{"formula": "PbCd4Se5", "sg": "#44", "xc": "r²SCAN", "theoretical bandgap energy [eV]": 1.6}
{"formula": "Ag5Cu3", "sg": "#38", "case": "+0.8% strain applied along the [010] axis", "xc": "GGA-PBEsol", "N(E) within ~0.2 eV of EF [states/eV per atom]": 0.262, "uniaxial stress (+ tensile, − compressive) [GPa]": 0.736}
{"formula": "Li2CuBiS4", "sg": "#7", "xc": "PET-MAD-S 1.6 (machine-learned potential)", "formation enthalpy [eV per atom]": -0.7}
{"formula": "Mg2Co10As3P", "sg": "C2", "xc": "PBEsol+DMFT", "theoretical bandgap energy [eV]": 0.0}
{"formula": "COS", "sg": "#160", "case": "at 6 GPa", "xc": "r²SCAN+D3(BJ)", "cell volume per atom [Å³/atom]": 15}
{"formula": "ZrNbVN3", "sg": "#44", "case": "(001) biaxial strain, ε = -2.4%", "xc": "GGA-PBEsol", "maximum distance from N to its first-shell neighbors [Å]": 2.277, "lattice strain perpendicular to the (001) planes [%]": 2.396}
{"formula": "Lu4ZrAg5", "sg": "#123", "xc": "HSE", "formation enthalpy [eV per atom]": -0.2}
{"formula": "Rh3GaC", "sg": "Pm-3m", "xc": "r²SCAN", "cell volume per atom [Å³/atom]": 13}
{"formula": "Cu2ZnSnS4", "sg": "#40", "case": "+2.4% strain applied along the [100] axis", "xc": "PET-OMat-S (machine-learned potential)", "cell volume per atom [Å³/atom]": 21, "experiment": "unstrained Cu2ZnSnS4 (I-4): volume 20.02 Å³/atom (293 K, diffraction)"}
{"formula": "V6RuCo", "sg": "#200", "xc": "PET-OMat-S (machine-learned potential)", "shear modulus (VRH average) [GPa]": 90.30, "Hill-averaged Young's modulus [GPa]": 237.1, "C11 [GPa]": 378.5, "C12 [GPa]": 127.4, "C44 [GPa]": 72.25, "ν_VRH": 0.313}
{"formula": "Fe2Ga2S5", "sg": "#164", "xc": "BEEF-vdW", "remark": "not the ground state", "magnetization M [μ_B/atom]": 0.8}
{"formula": "Bi2Sc2O", "sg": "P4/mmm", "case": "at 8 GPa", "xc": "LDA", "N(E) within ~0.2 eV of EF [states/eV per atom]": 0.795}
{"formula": "ordered Ga0.4Al0.6P", "sg": "#8", "xc": "r²SCAN", "formation enthalpy [eV per atom]": -0.7}
{"formula": "Fe4PtNi", "sg": "Cmmm", "case": "+0.8% biaxial strain in the (001) plane", "xc": "GGA-PBEsol", "magnetization M [μ_B/atom]": 1.8}
{"formula": "CdPbAsSb", "sg": "#24", "xc": "HSE", "remark": "doubtful: it includes the strain energy of another functional's geometry", "formation enthalpy [eV per atom]": 0.0}
{"formula": "Na4Li4HfSnO8", "sg": "#2", "xc": "LAK", "remark": "doubtful: it includes the strain energy of another functional's geometry", "formation enthalpy [eV per atom]": -2.3}
{"formula": "Si20H46N2O2Zn2", "sg": "#2", "xc": "rVV10", "compression modulus [GPa]": 7}
{"formula": "In2S3", "sg": "#9", "case": "-4.5% strain applied along the [010] axis", "xc": "TPSS", "theoretical smallest valence-to-conduction band gap at the same k-point [eV]": 1.945, "experiment": "unstrained In2S3 (β, I41/amd): smallest direct gap 2.0 eV (300 K, optical)"}
{"formula": "ZrNi2", "sg": "#227", "xc": "r²SCAN", "N(E) within ~0.2 eV of EF [states/eV per atom]": 0.942}
{"formula": "CsErO2", "sg": "#166", "case": "with the lattice vectors of CsScO2", "xc": "r²SCAN", "largest atomic spin magnetic moment [μ_B]": 2.864}
{"formula": "Ta2MoGe2Si4", "sg": "C2", "case": "at 6 GPa", "xc": "N12", "optical reflectivity at a wavelength of 589 nm [%]": 53.17, "optical constant n at 589 nm": 5.117, "k (589 nm)": 2.508, "optical constant n at 193 nm": 2.051, "k (193 nm)": 3.640}
{"formula": "CAl4F6O", "sg": "#160", "xc": "HSE06+D3(BJ)", "formation enthalpy [eV per atom]": -2.0}
{"formula": "TlGa2", "sg": "#139", "xc": "LDA", "formation enthalpy [eV per atom]": 0.1}
{"formula": "ordered Cs0.5Rb0.5CuF3", "sg": "#97", "case": "at 4 GPa", "xc": "HSE", "cell volume per atom [Å³/atom]": 15}
{"formula": "Fe7Ni", "sg": "#65", "case": "(001) biaxial strain, ε = +2.4%", "xc": "GGA-PBEsol", "cell volume per atom [Å³/atom]": 11}
{"formula": "Mg2Hg2ZnTe5", "sg": "R3m", "case": "R3m order with 0% unlike pairs", "xc": "OFR2", "remark": "doubtful: it includes the strain energy of another functional's geometry", "energy relative to the R3m ordering with 25% unlike pairs [meV atom⁻¹]": 0.887}
{"formula": "C8H18N2Te4", "sg": "#12", "xc": "r²SCAN+D3(BJ)", "electron effective mass m* [m₀]": 1.29}
{"formula": "Co2MnGa", "sg": "P4/mmm", "case": "P4/mmm order with 67% unlike pairs", "xc": "GGA-PBEsol", "cell volume per atom [Å³/atom]": 11}
{"formula": "InAs", "sg": "#205", "xc": "LDA", "theoretical bandgap energy [eV]": 0.0, "experiment": "InAs (phase not stated): band gap 0.36 eV (300 K, thermal band gap)"}
{"formula": "Ti2CSb", "sg": "P63/mmc", "xc": "r²SCAN", "C33 [GPa]": 243.3, "C44 [GPa]": 97.59, "ν_VRH": 0.324, "polycrystalline P-wave velocity [km/s]": 5.895, "transverse sound velocity vt of the polycrystalline aggregate [km/s]": 3.009, "elastic Debye temperature θD [K]": 407.7}
{"formula": "Ta2RuPt", "sg": "#65", "xc": "r²SCAN", "D_calc [g/cm3]": 17.03, "mean distance to the closest neighbouring atom [Å]": 2.729, "lattice parameter a [Å]": 7.566, "b-axis lattice constant [Å]": 8.128, "lattice constant c [Å]": 4.173, "⟨d⟩ from the Ta site to its 12 NNs [Å]": 2.842}
{"formula": "TiRuSi", "sg": "Pnma", "xc": "PET-MAD-S 1.6 (machine-learned potential)", "cell volume per atom [Å³/atom]": 14, "experiment": "TiRuSi (Ima2): volume 14.16 Å³/atom (diffraction)"}